DFT results

At the r²SCAN level, the (11-20) surface of MoSi3C4 [P3m1] (6.2 Å film) shows a conduction band minimum below the vacuum level of 4.5 eV.
According to PBE, the (001) rock-salt MnO surface [#225] (thickness t = 11.1 Å) (remark: not the ground state) has a density of electronic states g(E) within roughly 0.2 eV on either side of the Fermi level of 0.337 states/eV per atom, a near-E_F spin polarization of 37.48 % and a largest single-site spin moment (m_max) of 4.402 μB.
At the r²SCAN level, a 2D sheet of trigonal WSeTe [#164] (layer number N = 1) (remark: doubtful) shows a valence band maximum below the vacuum level of 5.5 eV.
According to PBEsol, CdBiO2Br [P21/m] has a mean atomic volume of 20 Å³/atom.
At the r2SCAN+rVV10 level, the (100) surface of PtPdGeSi [Pmn21] (3.6 Å film) shows a density of electronic states g(E) within roughly 0.2 eV on either side of the Fermi level of 0.594 states/eV per atom.
According to WC, the (010) orthorhombic FeSb2 surface [#58] (thickness t = 16.3 Å) has a magnetic moment of 0.4 μB/atom.
At the PBE level, the (100) tetragonal CoCu2 surface [#139] (thickness t = 6.1 Å) shows a surface energy of 2.2 J/m2.
At the PBEsol level, a Br_Cl[0] center (site 2 of 2) in tetragonal Li5Cl4Br [#139] (supercell of 50 atoms) shows an average outward displacement of the defect's nearest neighbors of 0.080 Å and a maximum host-atom displacement of 0.094 Å.
According to Stillinger-Weber (force field), tetragonal Cd4Te2SeS [#111] has a transverse sound velocity v_t of the polycrystalline aggregate of 2.120 km/s and a Debye characteristic temperature from elastic data of 226.4 K.
According to PBEsol, a V_Ta[0] center in orthorhombic Ta2F [#69] (supercell of 36 atoms) has a density of electronic states g(E) within roughly 0.4 eV on either side of the Fermi level of 0.631 states/eV per atom.
At the PBEsol level, a 2D sheet of TaWTe3S (remark: doubtful) shows an electron work function of 5.0 eV.
At the RPBE level, the (110) cubic LaAu surface [#221] (thickness t = 21.0 Å) (remark: doubtful: it includes the strain energy of another functional's geometry) shows a surface energy of 0.5 J/m2.
At the RPBE level, the (010) surface of LiB2C4 [Amm2] (11.8 Å film) shows a calculated energy gap of 0.0 eV.
At the r²SCAN level, a 2D sheet of Sb3GaSe4Te2 (remark: doubtful) shows a valence band maximum below the vacuum level of 5.1 eV.
At the PBE+D4 level, a neutral Ga vacancy (site 2 of 2) in In3GaSe4 [P3m1] (48-atom cell, from the pure elements) (remark: doubtful: it includes the strain energy of another functional's geometry) shows a defect formation energy of 2.0 eV.
At the PBEsol level, the (10-10) trigonal Ti3CN2 surface [#164] (thickness t = 7.8 Å) shows a surface energy of 3.4 J/m2.
According to PBE, a slab model of the (001) surface of ScN (ca. 9 Å thick) has a length of lattice vector a of 3.186 Å, an average nearest-neighbor distance ⟨d_NN⟩ of 2.192 Å and a vertical distance between the top and bottom atoms of 6.667 Å.
According to PBEsol, In substituting for Hg (site 2 of 2) in HgZnTe2 [R3m] (25% In) has a length of lattice vector a of 4.452 Å, a unit-cell parameter c of 44.56 Å, an average of the 4 shortest interatomic distances from the doping site of 2.903 Å and an atomic volume change ΔΩ/Ω_0 of 2.036 %.
At the rev-vdW-DF2 level, a V_Li[0] center in tetragonal InLiO [#123] (supercell of 24 atoms) shows a density of electronic states g(E) within roughly 0.4 eV on either side of the Fermi level of 0.221 states/eV per atom.
According to r²SCAN, a 2D sheet of orthorhombic GeS [#62] (layer number N = 1) has a valence band maximum below the vacuum level of 5.2 eV. Experimentally, GeS (orthorhombic layered, Pnma) has an ionisation energy of 5.74 eV (XPS).
According to PW91, the (11-20) trigonal Ge3Si surface [#156] (H-terminated 7.9 Å slab) has a conduction band minimum below the vacuum level of 3.3 eV.
At the vdW-DF-cx level, the (11-20) surface of wurtzite InP [P63mc] (8.4 Å film) shows a calculated minimum direct band gap of 1.599 eV. When InP (P63mc) is measured, the band gap is 1.42 eV (nanostructure, 300 K, photoluminescence).
According to r²SCAN, tetragonal Ni2MnGa [#139] has a magnetic moment of 1.1 μB/atom. Experiment gives Ni2MnGa (phase not stated) a saturation moment per atom of 1.04 μB (ground-state moment).
According to HSEsol, a 2D sheet of trigonal CuSbPCl [#156] (layer number N = 1) has a calculated minimum direct band gap of 1.699 eV.
At the PBE+D3(BJ) level, monoclinic Ga5AlSb6 [#8] (remark: doubtful: it includes the strain energy of another functional's geometry) shows an enthalpy of formation of -0.1 eV atom⁻¹.
At the HSE06@PBE level, the (110) surface of zinc-blende GaP [F-43m] (3.8 Å film) shows a valence band maximum below the vacuum level of 6.0 eV. In the lab, it shows an ionisation energy of 6.01 eV ((110) face).
At the rVV10 level, a neutral S interstitial in TaWSSe3 [P3m1] (24-atom cell) shows a maximum host-atom displacement of 1.802 Å.
At the PBEsol level, P substituting for S in Cu2S [I41/amd] (under +0.75% of biaxial strain in the (001) plane, 1 in 8) shows a ΔE_sub of 0.8 eV.
At the PBEsol+D3 level, a V_Te[0] center (site 1 of 5) in monoclinic Cd4ZnTe5 [#8] (30 atoms per supercell, pure elements as reference) (remark: doubtful: it includes the strain energy of another functional's geometry) shows a defect formation energy of 2.9 eV.
At the r2SCAN+D4 level, Bi4Te3SSe2 [Pm] (remark: doubtful: it includes the strain energy of another functional's geometry) shows a mixing enthalpy with respect to P2/m Bi2Te2Se and P2/m Bi2S2Se of 21.80 meV per atom.
According to LDA, cubic SnSi3C4 [#215] (remark: doubtful: it includes the strain energy of another functional's geometry) has a mixing enthalpy with respect to F-43m SiC and F-43m SnC of 87.24 meV per atom.
At the LDA level, orthorhombic Li6Cl4IBr [#65] shows a mean atomic volume of 18 Å³/atom.